* LaRhGa (Pnma): PBE density 8.19 g/cm³, energy above competing phases -55 meV/atom, cohesive energy 5.01 eV/atom, states at Fermi level 0.67 per eV per atom
* IrNiNb (#59): r2SCAN net moment 0.0 μB/atom
* MgB3C (#127), spin-restricted: r2SCAN energy of formation 0.0 eV/atom
* Li3YBi2 (I-42d): r2SCAN volume 28 Å³/atom
* ZnIn2Te2Se2 (C2): HSE06 theoretical least direct gap 1.48 eV
* Fe4Ba4O11 (#12): HSE06 band gap by HSE06 2.14 eV
* Zn8ClO49N15 (#146): r2SCAN+rVV10 bulk modulus 18 GPa
* InPt2La (#194): r2SCAN energy of formation -1.0 eV/atom
* Sm2Mg3Cd (P4/mmm): PBEsol energy to lift an f electron into the empty bands, in the Hubbard-I limit 5.4 eV
* TiCoF8 (#12): r2SCAN+U net moment 0.0 μB/atom
* Rh4Mg2BaGe2 (#123): r2SCAN net moment 0.0 μB/atom
* VSrBaO4 (#129), bands: r2scan, kelvin: 600: r2SCAN+DMFT on the frontier bands at 600 K, paramagnetic paramagnet's gap by DMFT on the frontier bands 1.8 eV, paramagnet's lasting local moment along one axis by DMFT on the frontier bands 1 μB
* Tl3BaCl5 (P4/nmm): r2SCAN+rVV10 energy of formation -1.8 eV/atom
* Al3Ti5 (#139): r2SCAN density 4.07 g/cm³, energy above competing phases 14 meV/atom, cohesive energy 4.63 eV/atom, states at Fermi level 1.01 per eV per atom
* Ni3Hf3Sb4 (#220): HSE06 theoretical band gap 0.8 eV
* PCl5 (#85): r2SCAN+D4 theoretical least direct gap 2.21 eV
* Li3B13N14 (Pm): r2SCANh net moment 0.0 μB/atom
* Zn3Rb2SiP4 (#21): r2SCAN theoretical band gap 0.9 eV
* AlAgTe2 (#122): HSE06 volume 31 Å³/atom; vs measured: volume = 29.31 Å³/atom (diffraction)
* anti-Ruddlesden-Popper Bi2Ba4O: derived from G0W0@HSE06 widening of HSE06's gap by G0W0 0.43 eV
* InNaSe2 (#122): HSE06 net moment 0.0 μB/atom
* RbKS (P-43m): r2SCAN theoretical band gap 2.5 eV
* murdochite-type MnMg6O8: the filling of voids (the only filling that fitted) Li atoms taken up per formula unit 1
* Sc2CaNa2S5 (#160): r2SCAN+rVV10 energy of formation -2.1 eV/atom
* Sm3K2H3S4 (#164): r2SCAN density 4.38 g/cm³, energy above competing phases 14 meV/atom
* Cs2PoI6 (#225): HSE06 theoretical least direct gap 2.48 eV
* Pb6Cs5O9 (#12): r2SCAN net moment 0.0 μB/atom
* Pt2La5Te (#140): PBE density 8.34 g/cm³, energy above competing phases 61 meV/atom, cohesive energy 5.30 eV/atom, states at Fermi level 0.98 per eV per atom
* Mn2PN3 (#144): r2SCAN+rVV10 net moment 1.7 μB/atom
* Mg3Li6Si2 (#25): HSE06 energy of formation -0.2 eV/atom
* Pr4As3 (I-43d): r2SCAN volume 27 Å³/atom
* VO2F (Pmn21): r2SCAN+U+rVV10 volume 11 Å³/atom